Computed values

Within MACE-MPA-0 (machine-learned potential), Mn3Ga (space group Pmm2) is found to have a formation energy of 0.0 eV/atom. LiGaGeSe4 (space group I-4) was studied in r2SCANh, where its volume equals 25 Å³/atom. Sr4TaSbN2O6 (space group Amm2) was studied in PBEsol, where its formation energy equals -2.3 eV/atom. In experiments on MgAg3 (Pm-3m), the volume is 17.34 Å³/atom (diffraction). Within PBEsol, orthorhombic MgAg3 (space group Pmmn) is found to have a volume of 17 Å³/atom. orthorhombic Fe2Co3PtNi2 (space group Pmm2) was studied in OFR2 (remark: doubtful: it includes the strain energy of another functional's geometry), where its formation energy equals -0.1 eV/atom. cubic CdCr2Te4 (space group Fd-3m) was studied in HSE03, where its net magnetic moment equals 0.9 μB/atom. Within PBEsol, tetragonal MoPd3Si2 (space group P4/mmm) (remark: without LO-TO splitting) is found to have a highest zone-center phonon frequency of 312 cm-1. monoclinic PtI2Br (space group C2/c) (biaxial ε_∥ = +2%, (001) plane) was studied in MACE-MPA-0 (machine-learned potential), where its energy relative to the unstrained cell equals 0.864 meV/atom and its mean in-plane stress, positive in tension equals 0.190 GPa.